crystal, space group, case, functional, remark, result, experimental value
Ag6Ni2RhAu3, Cmmm, -, AM05, -, density of states within about 0.4 eV of the Fermi level 0.988 states/eV per atom, -
Cd₃Pb₄S₅Te₂, "Cm, monoclinic", -, HSE06, -, calculated widest gap near the Fermi level 1.343 eV; calculated gap between filled and empty levels 1.343 eV, -
FrNa₂S₄Sb, "I4̄2m, tetragonal", "(100) surface plane, slab thickness = 11.0 Å", HISS, -, calculated smallest direct gap 3.861 eV, -
ZnTiO₃ (zinc metatitanate), "Cmc2₁, orthorhombic", "(010) surface plane, slab thickness = 20.5 Å", r2SCAN, -, surface energy 0.6 J/m2, -
intermetallic Ta₂Nb₅, "R3̄m, rhombohedral", "(0001) surface plane, slab thickness = 19.9 Å", HSE06, -, work function 3.9 eV, -
TiTcCoSn, F-43m, "(110) surface, 6.5 Å film", PBEsol, -, density of states within about 0.2 eV of the Fermi level 1.011 states/eV per atom, -
pyrochlore calcium pyrotantalate, -, "P on the O site (P_{O}) (next to 2 Ta), 1 of 28 replaced", PBEsol, -, calculated gap between filled and empty levels 0.000 eV, -
PoO₂ (polonium dioxide), "Fm3̄m, cubic", "Sb on the Po site (Sb_{Po}), 1 of 16 replaced", HLE16, -, net spin moment of the cell 1.01 μB; largest spin moment on one atom 0.227 μB, -
tantalum niobium titanium carbide TaNb₃Ti₂C₆, "C2/m, monoclinic", "(100) surface plane, slab thickness = 9.3 Å", r2SCAN, -, density of states within about 0.2 eV of the Fermi level 0.397 states/eV per atom, -
magnesium cadmium zinc selenide Mg₄CdZnSe₆, "P2/m, monoclinic", -, PBEsol+D3(BJ), -, calculated widest gap near the Fermi level 0.786 eV; calculated gap between filled and empty levels 0.786 eV, -
MgC₂ (magnesium acetylide), "P4₂/mnm, tetragonal", "Te on the Mg site (Te_{Mg}), dopant: Te, 6.25%", HSE06, -, calculated widest gap near the Fermi level 1.850 eV; calculated gap between filled and empty levels 1.850 eV, -
intermetallic RuPt₂Ni₂Al₅, "P4mm, tetragonal", -, PET-OMat-S (machine-learned potential), -, volume 13 Å³/atom, -
HfPtGe, Pnma, "Si substituting for Ge, 1 in 8", r2SCAN, -, lattice constant a 6.615 Å; lattice constant b 3.948 Å; lattice constant c 7.645 Å; mean distance from the doped site to its 9 nearest neighbours 2.648 Å; change in volume per atom -0.526 %, -
NbS₄Te₄W₃, "Pm, monoclinic", -, r2SCAN, -, density of states within about 0.4 eV of the Fermi level 0.368 states/eV per atom, -
CrCoPt2, I4/mmm, "(100) surface, 5.6 Å film", optPBE-vdW, not the ground state, density of states within about 0.2 eV of the Fermi level 1.511 states/eV per atom; spin polarisation near the Fermi level 12.98 %; largest spin moment on one atom 3.098 μB, -
intermetallic NbW₈, -, "(100)-oriented slab, thickness of about 10 Å, with substitution of the outermost W by Ta", PBEsol, doubtful, density of states within about 0.2 eV of the Fermi level 0.775 states/eV per atom, -
intermetallic LaAu₅, "P6/mmm, hexagonal", -, HSE06, -, density of states within about 0.4 eV of the Fermi level 0.434 states/eV per atom, -
Rh5Ni, P4/mmm, "(110) surface, 7.5 Å film", HSE12, -, calculated band gap 0.0 eV, -
LaRhSn2, P21/m, -, r2SCAN, -, density of states within about 0.4 eV of the Fermi level 0.394 states/eV per atom, -
NaC, Immm, "Ba substituting for Na, 1 in 16", AM05, "doubtful: the moment doesn't fit the electron count, so bands are partly filled on this k-mesh", calculated widest gap near the Fermi level 2.922 eV; calculated gap between filled and empty levels 0.000 eV, -
Ti2Mo6CN3, C2, "P substituting for N (next to 6 Mo), 1 in 9", OFR2, -, density of states within about 0.4 eV of the Fermi level 0.506 states/eV per atom, -
ruthenium copper oxide Ru₂CuO₆, "P4₂/mnm, tetragonal", "neutral H interstitial (Hᵢ), supercell size: 36 atoms", r2SCAN, -, largest shift of a host atom 0.256 Å, -
intermetallic La₂Pd₂In, "P4/mbm, tetragonal", -, LAK, -, density of states within about 0.4 eV of the Fermi level 0.606 states/eV per atom, -
Cu4Au4In, Cm, -, PBEsol, -, mean distance from Au to its 12 nearest neighbours 2.797 Å; mean distance from Cu to its 12 nearest neighbours 2.757 Å, -
wolframite-type magnesium molybdate, -, "(001) surface plane, slab thickness = 9.8 Å", HSE06, -, calculated smallest direct gap 4.694 eV, "bulk MgMoO4 (C2/m): band gap = 4.97 eV (single crystal, optical absorption edge)"
Ca2AgAl7, P4mm, "Li substituting for Ag, 1 in 4", LDA, doubtful: it includes the strain energy of another functional's geometry, substitution energy 0.7 eV, -
calcium zinc germanide Ca₂Zn₃Ge, "Pmc2₁, orthorhombic", "(110) surface plane, slab thickness = 7.6 Å", r2SCAN, doubtful: it includes the strain energy of another functional's geometry, surface energy 1.2 J/m2, -
Ga₂S₂Se, "I4₁md, tetragonal", "Hg on the Ga site (Hg_{Ga}), 1 of 12 replaced", WC, doubtful: it includes the strain energy of another functional's geometry, substitution energy 2.2 eV, -
CsCaSbBr6, P312, "(11-20) surface, 11.0 Å film", r2SCAN, -, ionization energy 6.7 eV, -
C₂InNb₄Se, "P6̄m2, hexagonal", "(112̄0) surface plane, slab thickness = 4.8 Å", HSEsol, -, work function 4.0 eV, -
TaW7, P-4m2, "Zr substituting for Ta, 1 in 4", HSE06, doubtful: it includes the strain energy of another functional's geometry, substitution energy 0.9 eV, -
rhombohedral lanthanum aluminate, "R3̄c, rhombohedral", "W on the La site (W_{La}), 1 of 8 replaced", mBEEF, -, net spin moment of the cell 3 μB; largest spin moment on one atom 2.274 μB, -